formula & space group & case & method & remark & result & lab value \\
\hline
Ag2HgSnTe2S2 & C2 & - & HSE06 with spin-orbit coupling where it matters, at 300 K & - & valence-band DOS effective mass m$_{d}$* from HSE06 0.48 m₀ & - \\
Hf$_{2}$BBi$_{2}$ & P$\bar{3}$m1, no. 164 & (0001) facet, slab: large & r2SCAN & - & energy of hydrogen adsorption with the regularized-restored SCAN (r²SCAN) functional -0.23 eV & - \\
Gd4NiGe3O13 & P63 & - & r2SCAN & - & modulus of rigidity 44 GPa; Young's modulus 119 GPa & - \\
Ga7Al7O18 & R32 & - & r2SCAN+rVV10 & - & density ρ 4.16 g/cc; signed distance to the hull of all other phases (positive above) 97 meV atom⁻¹; energy of cohesion 5.67 eV atom⁻¹ & - \\
KLaHf$_{2}$S$_{6}$ & Pmc2$_{1}$, no. 26 & - & r2SCAN+rVV10 & - & theoretical lowest direct bandgap 1.87 eV & - \\
Be$_{2}$TeSe & Pna2$_{1}$, no. 33 & - & r2SCAN & - & bulk modulus 68 GPa & - \\
Bi$_{2}$Hf$_{35}$Ti$_{11}$O$_{96}$ & Cm, no. 8 & - & r2SCAN & - & cell volume per atom 11 A^3/atom & - \\
Ag$_{6}$Al$_{5}$Si$_{6}$BO$_{24}$ & P2, no. 3 & - & HSE06 & - & enthalpy of formation -2.3 eV atom⁻¹ & - \\
VOF$_{3}$ (vanadium(V) oxyfluoride) & Imm2, no. 44 & - & HSE06 & - & theoretical lowest direct bandgap 4.85 eV & - \\
VO$_{2}$ (vanadium dioxide) & C2/c, no. 15 & - & r2SCAN+U & - & enthalpy of formation -2.4 eV atom⁻¹ & V2O4 (P21/c): formation enthalpy = -342 kcal/mol (298 K) \\
NaLa2Sb3SeI & C2/m & - & r2SCAN+rVV10 & - & net magnetization 0.0 μB per atom & - \\
Ge$_{3}$P$_{2}$Se$_{3}$ & R3m, no. 160 & - & r2SCAN+D4 & - & enthalpy of formation 0.0 eV atom⁻¹ & - \\
FeGa2 & P4/mmm & (111) surface & r2SCAN & - & work function Φ 4.5 eV & - \\
In$_{3}$Se & R$\bar{3}$m, no. 166 & - & r2SCAN+rVV10 & - & net magnetization 0.0 μB per atom & - \\
W$_{2}$SiB$_{2}$ & Pmmn, no. 59 & - & r2SCAN & - & enthalpy of formation -0.2 eV atom⁻¹ & - \\
Li$_{2}$TiTeO$_{6}$ & Pnn2, no. 34 & - & r2SCAN & - & theoretical lowest direct bandgap 3.01 eV & band gap = 3.67 eV \\
YAlS$_{3}$ & Pnma, no. 62 & (110) facet & r2SCAN & - & surface energy 0.8 J/m² & - \\
Hg$_{3}$Al$_{6}$Ge$_{2}$SiAs$_{12}$ & I222, no. 23 & - & r2SCAN+rVV10 & - & modulus of rigidity 39 GPa; Young's modulus 99 GPa & - \\
W$_{2}$AlGeB$_{2}$ & Amm2, no. 38 & - & PBEsol & - & enthalpy of formation -0.2 eV atom⁻¹ & - \\
ZnGe2I6 & Fdd2 & Te on I's site & the study of a defect (r2SCAN+rVV10, against HSE06's band edges, with one trapped carrier's self-interaction removed) & - & defect formation energy E$_{f}$ (E$_{F}$ at midgap, most favorable chemical potentials) 0.06 eV & - \\
ZnGa$_{2}$GeP$_{4}$ & I$\bar{4}$2m, no. 121 & (102) facet, slab: large & the study of adsorption in HSE06 (starting from r2SCAN's structures) & - & DFT-HSE06 adsorption energy of atomic hydrogen -0.39 eV & - \\
Ta$_{5}$P$_{4}$ & I4/m, no. 87 & - & r2SCAN & - & enthalpy of formation -0.8 eV atom⁻¹ & - \\
ZnSn(BO$_{3}$)$_{2}$ & R$\bar{3}$, no. 148 & - & DD-r2SCANH with spin-orbit coupling & - & theoretical band gap 6.8 eV & - \\
CaZr$_{3}$C$_{2}$N$_{2}$ & R$\bar{3}$m, no. 166 & (01$\bar{1}$8) facet & r2SCAN & on (01−18), nearest to Ca and N & r²SCAN barrier height ΔE‡ for dissociating adsorbed NH$_{3}$ 0.45 eV; E$_{TS}$ for NH$_{3}$ dissociation in r2SCAN -0.26 eV; energy of dissociatively adsorbed NH$_{3}$ with adjacent fragments, using the r²SCAN functional -0.92 eV & - \\
CsRb$_{3}$V$_{4}$F$_{12}$ & P6$_{3}$/mmc, no. 194 & - & a learned potential, on slabs that it relaxed and DFT didn't & - & weighted surface energy ⟨γ⟩ from the Wulff construction (slabs optimised with an ML potential, not with DFT) 0.48 J/m²; percentage area of the dominant form in the equilibrium habit, from slabs optimised with a machine-learned interatomic potential and not DFT 37 %; flatness of the equilibrium crystal shape from slabs relaxed with a machine-learning potential rather than DFT 1; equilibrium morphology elongation (slabs optimised with an ML potential, not with DFT) 2.33; Wulff shape sphericity (MLIP-relaxed slabs, no DFT relaxation) 0.86 & - \\
tetragonal copper(I) sulfide & - & - & r2SCAN+rVV10 & - & average surface energy of the equilibrium crystal shape 0.60 J/m²; area fraction of the dominant facet family in the Wulff shape 85 %; Wulff shape flatness 1.03; equilibrium crystal shape (ECS) elongation 1; Wadell sphericity of the Wulff polyhedron 0.90; formation energy ΔE$_{f}$ for a 5 nm crystallite -0.133 eV atom⁻¹ & - \\
SrGe & P21/c & - & HSE06 & - & theoretical lowest direct bandgap 0.85 eV; theoretical band gap in the presence of spin-orbit coupling 0.60 eV & - \\
PdAu$_{19}$Tl$_{9}$PbAs$_{4}$P$_{16}$ & Pm, no. 6 & - & r2SCAN & - & enthalpy of formation -0.2 eV atom⁻¹ & - \\
Dy$_{4}$O$_{5}$S & P2/m, no. 10 & - & r2SCAN & - & enthalpy of formation -3.7 eV atom⁻¹ & - \\
BaHfP$_{2}$ & P4/nmm, no. 129 & - & HSE06 & - & theoretical band gap 0.0 eV & - \\
HgZnTe$_{2}$ & I$\bar{4}$2d, no. 122 & - & HSE06 & - & cell volume per atom 32 A^3/atom & - \\
Sm3Er2Pt2Pb & I-42m & (001) surface & r2SCAN & - & work function Φ 4.0 eV & - \\